## CaNiO2 (P4/mmm)
PBEsol results
ΔHf: -1.94 eV atom⁻¹

## SrNi2Si2 (I4/mmm)
HSE06 results
ΔHf: -0.51 eV atom⁻¹

## Hf4CO (I41md)
MS-B86bl results
remark: doubtful: it includes the strain energy of another functional's geometry
ΔHf: -1.17 eV atom⁻¹

## HfTiV2Ge2 (Cmmm)
optPBE-vdW results
remark: doubtful: it includes the strain energy of another functional's geometry
ΔHf: -0.55 eV atom⁻¹

## NiAuAg4 (P4/mmm)
LDA results
remark: doubtful: it includes the strain energy of another functional's geometry
ΔHf: 0.42 eV atom⁻¹

## B2 MgY (Pm-3m)
BLYP results
ΔHf: -0.10 eV atom⁻¹
lab value: formation enthalpy = -25.3 kJ/mol, or -0.131 eV per atom (by calorimetry)

## Pb3MgS4 (Cmmm)
MACE-MPA-0 (machine-learned potential) results
ΔHf: -0.69 eV atom⁻¹

## Hg4Be3Se2Te5 (R3m)
SOGGA results
ΔHf: -0.14 eV atom⁻¹

## Y4AuAsSe2 (Imma)
PET-OMAD-S (machine-learned potential) results
ΔHf: -1.51 eV atom⁻¹

## CrMoSi3C5 (R3m)
PBEsol results
ΔHf: 0.17 eV atom⁻¹

## Sc3AuGa3Ge2 (P-62m)
r2SCAN results
ΔHf: -0.65 eV atom⁻¹

## CaAg6Sb2 (P4/mmm)
MACE-MPA-0 (machine-learned potential) results
ΔHf: -0.17 eV atom⁻¹